Computed values

Task: estimate the r2SCAN+rVV10 result for C10H18CoN2O8 (P2_1/c).
Answer: bulk over shear modulus 2.07, longitudinal sound speed 4.51 km/s, transverse sound speed 2.44 km/s, mean sound speed 2.73 km/s, Debye temperature 390 K and minimum lattice thermal conductivity 1.2 W/(m K)

Q: What does r2SCAN give for antiperovskite AlCNd3 (remark: metallic, and in good metals electrons carry most of the heat)?
A: The bulk over shear modulus is 1.39, the longitudinal sound speed is 4.73 km/s, the transverse sound speed is 2.86 km/s, the mean sound speed is 3.16 km/s, the Debye temperature is 316 K and the minimum lattice thermal conductivity is 0.65 W/(m K).

Q: What does r2SCAN give for InMgSm (P-62m) (remark: metallic, and in good metals electrons carry most of the heat)?
A: The bulk over shear modulus is 1.35, the longitudinal sound speed is 4.29 km/s, the transverse sound speed is 2.61 km/s, the mean sound speed is 2.89 km/s, the Debye temperature is 289 K and the minimum lattice thermal conductivity is 0.60 W/(m K).

Task: estimate the r2SCAN result for ZnPt3O6 (Cmmm).
Answer: bulk over shear modulus 3.23, longitudinal sound speed 5.31 km/s, transverse sound speed 2.49 km/s, mean sound speed 2.80 km/s, Debye temperature 373 K and minimum lattice thermal conductivity 1.1 W/(m K)

Q: What does r2SCAN give for AgCu2PtSc4 (R-3m) (remark: metallic, and in good metals electrons carry most of the heat)?
A: The bulk over shear modulus is 2.65, the longitudinal sound speed is 4.75 km/s, the transverse sound speed is 2.38 km/s, the mean sound speed is 2.67 km/s, the Debye temperature is 304 K and the minimum lattice thermal conductivity is 0.77 W/(m K).

Q: What does r2SCAN+rVV10 give for GeS (P4/m)?
A: The bulk over shear modulus is 1.96, the longitudinal sound speed is 2.90 km/s, the transverse sound speed is 1.60 km/s, the mean sound speed is 1.78 km/s, the Debye temperature is 181 K and the minimum lattice thermal conductivity is 0.40 W/(m K).

Task: estimate the r2SCAN result for InIr2La2 (C2/c) (remark: metallic, and in good metals electrons carry most of the heat).
Answer: bulk over shear modulus 4.46, longitudinal sound speed 3.35 km/s, transverse sound speed 1.39 km/s, mean sound speed 1.57 km/s, Debye temperature 163 K and minimum lattice thermal conductivity 0.41 W/(m K)

Task: estimate the r2SCAN result for As2Rh (P2_1/c).
Answer: bulk over shear modulus 1.60, longitudinal sound speed 5.80 km/s, transverse sound speed 3.38 km/s, mean sound speed 3.75 km/s, Debye temperature 430 K and minimum lattice thermal conductivity 1.0 W/(m K)

Q: What does r2SCAN give for MgScY2 (P4/mmm) (remark: metallic, and in good metals electrons carry most of the heat)?
A: The bulk over shear modulus is 1.83, the longitudinal sound speed is 4.57 km/s, the transverse sound speed is 2.57 km/s, the mean sound speed is 2.86 km/s, the Debye temperature is 279 K and the minimum lattice thermal conductivity is 0.58 W/(m K).

Task: estimate the r2SCAN+rVV10 result for B2MoO12Pb6 (Cmcm).
Answer: bulk over shear modulus 2.88, longitudinal sound speed 2.92 km/s, transverse sound speed 1.42 km/s, mean sound speed 1.60 km/s, Debye temperature 189 K and minimum lattice thermal conductivity 0.50 W/(m K)

Task: estimate the r2SCAN result for AsSeTh (P4/nmm) (remark: metallic, and in good metals electrons carry most of the heat).
Answer: bulk over shear modulus 2.06, longitudinal sound speed 4.14 km/s, transverse sound speed 2.24 km/s, mean sound speed 2.50 km/s, Debye temperature 257 K and minimum lattice thermal conductivity 0.57 W/(m K)
When it is measured, the Debye temperature is 254 K (calorimetric, relaxation calorimetry).

Task: estimate the r2SCAN result for La2Ru12P7 (P-6) (remark: metallic, and in good metals electrons carry most of the heat).
Answer: bulk over shear modulus 2.13, longitudinal sound speed 6.30 km/s, transverse sound speed 3.38 km/s, mean sound speed 3.78 km/s, Debye temperature 460 K and minimum lattice thermal conductivity 1.2 W/(m K)

Task: estimate the r2SCAN+rVV10 result for I8K6Sn (Fm-3m).
Answer: bulk over shear modulus 1.92, longitudinal sound speed 2.45 km/s, transverse sound speed 1.36 km/s, mean sound speed 1.51 km/s, Debye temperature 127 K and minimum lattice thermal conductivity 0.23 W/(m K)

Q: What does r2SCAN give for GeNi2Y2 (C2/c) (remark: metallic, and in good metals electrons carry most of the heat)?
A: The bulk over shear modulus is 2.67, the longitudinal sound speed is 4.78 km/s, the transverse sound speed is 2.39 km/s, the mean sound speed is 2.68 km/s, the Debye temperature is 304 K and the minimum lattice thermal conductivity is 0.77 W/(m K).

Task: estimate the r2SCAN result for ordered MnAs0.25P0.75 (Pmm2) (remark: metallic, and in good metals electrons carry most of the heat).
Answer: bulk over shear modulus 1.26, longitudinal sound speed 5.11 km/s, transverse sound speed 3.17 km/s, mean sound speed 3.50 km/s, Debye temperature 422 K and minimum lattice thermal conductivity 1.0 W/(m K)

Q: What does r2SCAN give for Al2Au3Ti4 (C2/m) (remark: metallic, and in good metals electrons carry most of the heat)?
A: The bulk over shear modulus is 2.37, the longitudinal sound speed is 4.63 km/s, the transverse sound speed is 2.41 km/s, the mean sound speed is 2.69 km/s, the Debye temperature is 315 K and the minimum lattice thermal conductivity is 0.81 W/(m K).